Computed values

* tetragonal KCo2SbAs in I4mm, #107: LDA DOS near E_F (about ±0.2 eV) 0.443 states/eV per atom
* tungsten disulfide, two-dimensional structure, +3% biaxial strain in its plane: MS2 theoretical direct band gap 1.578 eV
* rhombohedral GaScO3 in R32, #155: r²SCAN (remark: doubtful) harmonic mean of the directional hole effective masses 1.427 m0
* Cd3ZnSe4 in Cm, -1% biaxial strain in the (010) plane: GGA-PBEsol atomic volume 26 Å³ per atom
* monoclinic SnSi3O8 in C2, #5: r²SCAN theoretical direct band gap 4.159 eV
* calcite-type magnesium carbonate, +3.6% uniaxial strain along [11-20]: PBE+D3 atomic volume 10 Å³ per atom; vs measured: unstrained MgCO3 (R-3c): volume = 9.31 Å³/atom (diffraction)
* monoclinic GeC3O8 in C2, #5, +3% uniaxial strain along [100], other dimensions held: GGA-PBEsol theoretical direct band gap 4.139 eV
* Ti2HfCN2 in P3m1, +2.4% biaxial strain in the (0001) plane, other dimensions held: GGA-PBEsol DOS near E_F (about ±0.2 eV) 0.360 states/eV per atom, energy relative to the unstrained structure 23.36 meV atom⁻¹, avg. in-plane stress (+ = tension) 14.38 GPa